Computed values

AuBr₂K (P6₃/mmc) by HSE06 hybrid DFT → volume 46 Å³/atom
Rh7Pt (Fm-3m) by BEEF-vdW → formation energy 0.0 eV/atom
Rb2KAu3Bi2 (R-3m), at 2 GPa by DFT (PBEsol) (remark: doubtful) → static dielectric constant 21
Co2PtNiAl2 (P4mm) by PET-OMat-S (machine-learned potential) → elastic constant C44 131.1 GPa, Poisson's ratio (Hill average) 0.302, longitudinal speed of sound in a polycrystal 5.444 km/s, transverse speed of sound in a polycrystal 2.901 km/s, elastic Debye temperature 418.5 K
NiPd₂Sc₃ (P4/mmm), uniaxial strain ∥ [110]: -1% by DFT-LDA → density of states within about 0.2 eV of the Fermi level 0.631 states/eV per atom, energy relative to the unstrained cell 0.619 meV/atom, uniaxial stress, positive in tension -1.253 GPa
Al₂As₃Ga₄Sb₃ (P-4m2) by PET-OMat-S (machine-learned potential) → bulk modulus 53 GPa
MgCdPb2As4 (I-4) by DFT (PBEsol) → lowest optical phonon at the zone centre (negative if imaginary) 37.91 cm⁻¹
AgS₂Y (P3m1) by DFT (PBEsol) → lowest optical phonon at the zone centre (negative if imaginary) 66.15 cm⁻¹, mean electronic relative permittivity 7.470, mean lattice thermal conductivity at 300 K 1.205 W/(m K), lattice thermal conductivity across the c axis at 300 K 1.402 W/(m K), lattice thermal conductivity along the c axis at 300 K 0.812 W/(m K), mean lattice thermal conductivity at 300 K with a single isotope of each element 1.206 W/(m K)
In5P2Bi3 (I-4m2) by HSE06 hybrid DFT → volume 33 Å³/atom
AlPd (P2₁3) by MS1 → density of states within about 0.2 eV of the Fermi level 0.258 states/eV per atom
lead(II) telluride (P2₁/m), at a pressure of 1.5 GPa by r2SCAN meta-GGA (remark: doubtful) → mean electronic relative permittivity 24.00, long-wavelength refractive index (mean over directions) 4.899; vs experiment: PbTe (Fm-3m) at ambient pressure: electronic permittivity = 32.8, refractive index = 5.73 (long-wavelength limit, n infinity)
LaNiRu (Imma) by LDA (VWN) → density of states within about 0.2 eV of the Fermi level 0.781 states/eV per atom
AlCuFeMo (P4mm) by mBEEF → density of states within about 0.2 eV of the Fermi level 0.566 states/eV per atom, mean Fermi velocity 3.532 10⁵ m/s
Ag₂Cs₂HfSSe₃ (P1) by PET-OMAD-S (machine-learned potential) → formation energy -1.0 eV/atom
AgBa₂LiP₂ (P-6m2) by vdW-DF-cx → theoretical band gap 0.6 eV
ordered In₀.₂Ga₀.₈P₀.₄Sb₀.₆ (I-4m2) by HSE06 hybrid DFT → theoretical smallest direct gap 0.709 eV
AuNi₂Zn (Cmmm) by PET-OMat-S (machine-learned potential) → formation energy -0.1 eV/atom
Zr2Co2Ag (Immm), +1.5% biaxial strain in the (001) plane by HSEsol → lowest optical phonon at the zone centre (negative if imaginary) 107.9 cm⁻¹
AgCa₈Pd₃ (P422) by DFT (PBEsol) → volume 27 Å³/atom
Al₂NbPt (P4/mmm), uniaxial strain ∥ [001]: -1.5% by HSE06 hybrid DFT → density of states within about 0.2 eV of the Fermi level 0.363 states/eV per atom, mean Fermi velocity 5.392 10⁵ m/s
AsB₅Bi₂P₂ (C2) by PET-OMat-S (machine-learned potential) → bulk modulus 115 GPa
InGa4AlP6 (P3m1) by HISS → theoretical band gap 2.3 eV
TiZn2Si (P4/mmm), +2% biaxial strain in the (001) plane by HSEsol → theoretical band gap 0.0 eV
SrMgAg2Zn2 (P-3m1) by PET-OMAD-S (machine-learned potential) → volume 21 Å³/atom
In2AlGaB2N6 (P1) by TASK → theoretical band gap 2.6 eV
InSbSe₃ (Cmc2₁), +3% strain along [100], no Poisson relaxation by evGW@r2SCAN → theoretical smallest direct gap 1.369 eV; vs experiment: unstrained InSbSe3 (Pnma): band gap = 0.92 eV (optical measurement)
ordered In₀.₅Ga₀.₅As₀.₂₅Sb₀.₇₅ (Pmm2) by HSE06 hybrid DFT → theoretical band gap 0.2 eV
ordered Mg₀.₅Zn₀.₅S₀.₇₅Te₀.₂₅ (P3m1), at a pressure of 6 GPa by r2SCAN0 → theoretical band gap 2.2 eV
Cr₂MnTe₄ (P-1) by HSEsol (remark: doubtful) → theoretical band gap 0.4 eV
Ag₂O₄SiZn (Pc), -1.5% biaxial strain parallel to (001) by HSE06 hybrid DFT (remark: without LO-TO splitting) → highest zone-center phonon frequency 940 cm-1
MgZr₃ (I4/mmm), -1.5% biaxial strain parallel to (001) by r2SCAN meta-GGA → mean Fermi velocity 2.564 10⁵ m/s, energy relative to the unstrained cell 4.988 meV/atom, mean in-plane stress, positive in tension -2.349 GPa
C₂Zr₃ (R-3c) by PET-OMAD-S (machine-learned potential) → shear modulus (Hill average) 80.44 GPa, Young's modulus (Hill average) 207.2 GPa, elastic constant C11 266.9 GPa, elastic constant C12 128.0 GPa, elastic constant C13 93.42 GPa, elastic constant C33 300.4 GPa